La2PtAu (Amm2), (010) surface, 3.9 Å film / DFT (PBEsol) / calculated band-gap energy 0.00 eV
Sn2Ge5Si (I-4), B substituting for Si, 1 in 4 / DFT (PBEsol) (remark: doubtful) / substitutional energy 0.86 eV
Hf3ZrS8 (P-3m1), neutral S vacancy (site 1 of 4), 36-atom cell, from the pure elements / PBE+D3(BJ) / defect formation enthalpy ΔHf 4.08 eV
ferroelectric LiNbO3, (11-20) face, d_slab = 10.3 Å / DFT (PBEsol) / mean nearest-neighbour distance 1.877 Å / vertical distance between the film's topmost and bottommost nuclei 9.619 Å / minimum interatomic distance 1.767 Å
ordered Ge0.125Si0.875 (R3m), As substitutional on Ge (AsGe), +1% (0001) biaxial strain ({111} of the parent cubic lattice), 1 out of 4 replaced / MACE-MPA-0 (machine-learned potential) / substitutional energy 0.09 eV
SnGePI (Pmn21) / DFT-LDA / calculated band-gap energy 0.82 eV
CoV2O6 (C2/m) / HSE06 hybrid DFT / calculated maximum bandgap in the neighbourhood of the Fermi energy 2.593 eV / calculated occupied-unoccupied gap 2.593 eV / maximum spin magnetic moment on a single atom 2.655 μB; vs expt.: ordered moment 4.77 μB (for Co, 4 K, neutron powder diffraction)
ordered Ta0.5Nb0.5P (Imm2), (100) face, d_slab = 10.0 Å / DFT (PBEsol) / work function 4.67 eV
ordered SrHf0.5Zr0.5O3 (I4/m) / MACE-MPA-0+D3(BJ) (machine-learned potential) / highest Γ-point phonon frequency of the simulation cell 793.3 cm^-1
ordered Cd0.2Hg0.8Te (R3m), (11-20) face, d_slab = 6.9 Å / PET-MAD-S 1.6+D3(BJ) (machine-learned potential) / E_surf 0.34 J/m^2
2H-GaAs, (10-10) face, d_slab = 3.4 Å / HSE06@PBE / calculated minimum direct energy gap 2.637 eV; vs expt.: bulk GaAs (F-43m): band gap 1.43 eV (bulk)
alpha-LiIO3 / DFT (PBEsol) / calculated maximum bandgap in the neighbourhood of the Fermi energy 3.297 eV / calculated occupied-unoccupied gap 3.297 eV; vs expt.: band gap 4.37 eV (298 K)
PbFI, Bi substituting for Pb in a sheet, under +1.5% of biaxial strain in its plane, 1 in 8 / HSE06 hybrid DFT / calculated occupied-unoccupied gap 1.722 eV / total spin magnetic moment of the cell 1 μB / maximum spin magnetic moment on a single atom 0.612 μB
open-framework Si (Si24), neutral vacancy (VSi) (site 2 of 3), 36-site supercell / DFT (PBE) (remark: doubtful: the moment doesn't fit the electron count, so bands are partly filled on this k-mesh) / total spin magnetic moment of the cell 0.733 μB / maximum spin magnetic moment on a single atom 0.134 μB
WMo2SnTe8 (Pm), sheet, 1 layer / PBE+D3(BJ) / near-Fermi-level density of states (DOS, window half-width ≈ 0.2 eV) 0.446 states/eV per atom
LiFe6Ge4 (R-3m), (0001) face, d_slab = 6.4 Å / DFT (PBEsol) / work function 4.91 eV